In the lab, OsTi (Pm-3m) shows a volume of 14.47 Å³/atom (diffraction).
Q: What does PET-OMat-S (machine-learned potential) give for B2 OsTi (Pm-3m, No. 221)?
A: The cell volume per atom is 15 Å^3/atom.

Task: estimate the r²SCAN result for hexagonal molybdenum phosphide (+1.5% uniaxial deformation along [1-100]).
Answer: density of states within about 0.2 eV of the Fermi energy 0.388 states/eV per atom, Fermi velocity averaged over the Fermi surface 6.196 10⁵ m/s, orientationally averaged unscreened plasma frequency 5.456 eV, (ρλ)_avg over directions 11.31 10⁻¹⁶ Ω m², E_strained − E_unstrained 3.032 meV atom⁻¹ and uniaxial stress (tension positive) 4.375 GPa

Task: estimate the PBEsol result for CdZn3Te4 (P-43m, No. 215).
Answer: bulk modulus B0 48 GPa

Task: estimate the PBEsol result for RuRhAl2 (P4/mmm) (2 + 2 superlattice).
Answer: phonon-limited basal-plane resistivity at 300 K 8.099 μΩ-cm, c-axis electron-phonon resistivity at 300 K 10.81 μΩ-cm, electron-phonon coupling constant λ 0.253 and mean free path of electrons at 300 K 15.35 nm